Calculated properties

DFT-PBEsol run on W₂MoGe₂Si₄ (space group Fmm2) finished: density of states within about 0.4 eV of the Fermi level = 0.169 states/eV per atom
r2SCAN+D4 run on Ga2Al2SiO8 (space group C2/m), (001) surface, 22.4 Å film finished: ionization potential = 6.8 eV
DFT-PBEsol run on Ta2NbC3 (space group P-3m1) finished: lattice constant a = 3.143 Å, lattice constant c = 7.691 Å
DFT-PBEsol run on Cs₃P₂Br₄Cl₅ (space group P1) (remark: doubtful) finished: mean electron mass = 0.48 electron masses
HSE06@PBE run on layered hexagonal aluminum nitride(112̄0) surface, thickness t = 16.5 Å finished: theoretical smallest direct gap = 3.188 eV [experimental value: AlN (F-43m): smallest direct gap 5.93 eV (film, spectroscopic ellipsometry)]
revPBE+D3(BJ) run on MgSnCTe, thin film exposing the (112̄0) face, with a thickness of about 8 Å, orientation given in the ordered crystal's own axes finished: electron affinity = 4.2 eV
r2SCAN+D3(BJ) run on HfSSe (space group P2₁/m) finished: lattice constant a = 6.086 Å, lattice constant b = 3.684 Å, lattice constant c = 6.371 Å, density = 6.732 g/cm³, mean distance to the nearest neighbour = 2.572 Å, β of the conventional cell = 90.75 °
DFT-PBEsol run on WMo (space group Cmmm) finished: energy of formation = 0.0 eV per atom